We ran r²SCAN on orthorhombic SeTi (Pnma) (-1.2% biaxial strain parallel to (001)) and found that its V/N is 17.3 Å3/atom. In the lab, unstrained SeTi (Pnma) shows a volume of 17.56 Å³/atom (diffraction).
When tetragonal Ba₂Li₃Se₂Te₂ (I4/mmm) is calculated with PET-OMAD-S (machine-learned potential), the V/N is 27.0 Å3/atom.
When rhombohedral Cd₇SeTe₇Zn (R3m) (+2% biaxial strain parallel to (0001)) is calculated with Stillinger-Weber (force field), the V/N is 33.2 Å3/atom.
We ran LDA on orthorhombic Co₂LiZr₂ (Immm) and found that its V/N is 14.6 Å3/atom.
We ran r²SCAN on monoclinic CGe₄Si₄Sn (Cm) and found that its V/N is 19.9 Å3/atom.
When ScHfTaO6 (P-31c) is calculated with PET-OMat-S (machine-learned potential), the V/N is 12.3 Å3/atom.
When M-Nb₂O₅ (I4/mmm) (uniaxial [110] strain of -2%) is calculated with r²SCAN, the V/N is 14.0 Å3/atom. Experimentally, unstrained Nb2O5 (I4/mmm) has a volume of 14.29 Å³/atom (diffraction).
When monoclinic CdO₇Si₂Zr (C2) is calculated with r²SCAN, the V/N is 12.4 Å3/atom.
When Sc8Fe3RuPd4 (I4/mmm) is calculated with GGA-PBEsol, the V/N is 16.0 Å3/atom.
We ran GGA-PBEsol on triclinic HfIn₂Nb₃ (P1) (-1% biaxial strain parallel to (001)) and found that its V/N is 19.0 Å3/atom.
When trigonal Mo₃NbSe₆Te₂ (P3m1) (+1.6% biaxial strain parallel to (0001)) is calculated with r2SCAN+D3(BJ), the V/N is 22.5 Å3/atom.
We ran MACE-MPA-0 (machine-learned potential) on In4Ga2AlAs7 (C2) (+1.6% biaxial strain in the (001) plane) and found that its V/N is 27.4 Å3/atom.
When ZrNbGaC (P3m1) is calculated with HSE, the V/N is 15.4 Å3/atom.
When hexagonal C₂SeSnTa₄ (P6̄m2) is calculated with PET-MAD-S 1.6 (machine-learned potential), the V/N is 15.1 Å3/atom.
We ran HSE on tetragonal FePt₃Zn₂ (P4/mmm) and found that its V/N is 14.4 Å3/atom.
We ran GGA-PBEsol on tetragonal GaRh₂U₂ (P4/mbm) and found that its V/N is 18.7 Å3/atom.
We ran r²SCAN on tetragonal BaN₂Y₂ (I4/mmm) and found that its V/N is 22.6 Å3/atom.
When tetragonal AgCo₅Cu (I4mm) is calculated with GGA-PBEsol, the V/N is 11.5 Å3/atom.
When tetragonal CoGe₂Zr (P4/nmm) is calculated with vdW-DF2, the V/N is 17.6 Å3/atom.
We ran MACE-MPA-0 (machine-learned potential) on tetragonal Ir₃Rh (I4/mmm) and found that its V/N is 14.3 Å3/atom.
We ran rigid-ion Morse (force field) on trigonal CaO₃Zn₂ (P3m1) and found that its V/N is 13.7 Å3/atom.
When tetragonal CrTiV₂ (P4/mmm) is calculated with HSE, the V/N is 13.3 Å3/atom.
We ran SevenNet-0 (machine-learned potential) on TaMoNiAl (F-43m) (+1.5% uniaxial strain along [001]) and found that its V/N is 14.9 Å3/atom.
We ran GGA-PBEsol on rhombohedral Cr₄Mo₂V (R3̄m) and found that its V/N is 12.6 Å3/atom.